Simulation summary

K3TaTe4 (I-43m, No. 217) by vdW-DF-C09 => calculated minimum direct band gap 1.122 eV
3R-WS2, [11-20] axis strained uniaxially by -0.5% by r2SCAN0 => calculated minimum direct band gap 3.131 eV [measured: unstrained WS2 (3R, R3m): smallest direct gap = 2.06 eV (77 K, A exciton transition energy, exciton binding not added)]
ZrO2 (P4_2/nmc, No. 137), external pressure of 5 GPa by LDA => calculated minimum direct band gap 4.173 eV [measured: ZrO2 (tetragonal, P42/nmc): smallest direct gap = 5.87 eV (film, nanostructure, 5 nm layers in Al2O3 nanolaminate, Al2O3 absorption subtracted, optical transmission and reflection)]
Ge2AlTaO6 (R-3m, No. 166) by HSE06 => calculated minimum direct band gap 3.268 eV, directional harmonic mean hole mass ⟨1/m_h*⟩⁻¹ 0.688 m_0, VRH shear modulus G 87.76 GPa, aggregate Young's modulus Y (VRH) 220.1 GPa, Poisson's ratio (Hill) 0.254, longitudinal sound speed in the polycrystalline material 6.506 km/s
AlBAs2 (P-4m2, No. 115), +1.5% biaxial strain parallel to (001), zero out-of-plane strain by RS-DDH => calculated minimum direct band gap 1.189 eV
NaAgCdSiTe4 (I-4), on the lattice of NaAgZnSiTe4 by rSCAN => calculated minimum direct band gap 1.716 eV
TiAuIn (F-43m), +1% biaxial strain in the (001) plane by r2SCAN0 => calculated minimum direct band gap 1.870 eV
Cs3KRb2Au3F3 (Cm, No. 8) by CAM-B3LYP => calculated minimum direct band gap 3.992 eV
BaSrZnAs2 (Cmc2_1, No. 36) by rev-vdW-DF2 => calculated minimum direct band gap 0.372 eV
KAlS2 (R-3m, No. 166) by SCAN => calculated minimum direct band gap 3.654 eV
Sn6STe5 (P-3m1, No. 164), keeping the Pb6STe5 lattice by HSE06 => calculated minimum direct band gap 0.403 eV
GeS2 (Fdd2, No. 43), +4.5% [001]/[010] shear strain by HSE06 => calculated minimum direct band gap 3.706 eV
SrLaAsS (R3m, No. 160), +3.6% [11-20]/[0001] shear strain by HLE17 => calculated minimum direct band gap 1.201 eV
H4SnNCl3 (R3, No. 146), external pressure of 1.5 GPa by mTASK => calculated minimum direct band gap 2.725 eV
In2AlGaSe4 (I-42m, No. 121), keeping the In2AlGaTe4 lattice by GW (G₀W₀@HSE06) => calculated minimum direct band gap 1.213 eV
Sr2CdBi2 (Cmc21) by HSE06 => calculated minimum direct band gap 0.458 eV
ZnGa2SiN4 (Pmm2, No. 25) by HSE12 => calculated minimum direct band gap 2.949 eV
GaGeP (P3m1), +3% shear strain between [0001] and [11-20] by MS-PBEl => calculated minimum direct band gap 1.071 eV
PbGeO4 (Pnc2, No. 30) by PBEsol => calculated minimum direct band gap 0.197 eV
InGaAl2P2Sb2 (P2, No. 3), +2.4% biaxial strain parallel to (001), zero out-of-plane strain by r2SCAN => calculated minimum direct band gap 0.506 eV
Cs2KZrOF5 (I4mm, No. 107) by mBEEF => calculated minimum direct band gap 5.772 eV
SO3 (P2_1/c, No. 14), +2.25% biaxial strain parallel to (001), zero out-of-plane strain by DD-RSH-CAM => calculated minimum direct band gap 11.01 eV
GaS (R-3m, No. 166), +2.25% [1-100]/[0001] shear strain by r2SCAN+rVV10 => calculated minimum direct band gap 2.057 eV [measured: GaS (3-layer polytype, R-3m): band gap = 2.55 eV (film, room-temperature photoluminescence)]
CSi9 (I-4, No. 82) by PBEsol => calculated minimum direct band gap 0.981 eV
Be2Al2Si2P5N (P1, No. 1), [100] axis strained uniaxially by -1.2% by M08-HX => calculated minimum direct band gap 4.153 eV
Zn8SSe7 (P3m1, No. 156) by HSE06 => calculated minimum direct band gap 2.501 eV
AlN (P42/mnm), +1% biaxial strain in the (110) plane by GLLB-SC => calculated minimum direct band gap 6.066 eV [measured: AlN (F-43m): smallest direct gap = 5.93 eV (film, spectroscopic ellipsometry)]
CdMgSTe (Pmm2, No. 25) by HSE06 => calculated minimum direct band gap 1.930 eV
CsAlSbH (R3m, No. 160) by AK13 => calculated minimum direct band gap 2.510 eV
RbK2H2F (I4/mmm) by DD-RSH-CAM => calculated minimum direct band gap 7.053 eV
Ba2PbF6 (Immm, No. 71), -0.8% (010) biaxial strain by HSE06 => calculated minimum direct band gap 6.801 eV, strain energy E_s 0.780 meV atom⁻¹, average in-plane stress (tensile positive) -0.820 GPa
CsCuCdS2 (Cmme) by HSE06 => calculated minimum direct band gap 3.468 eV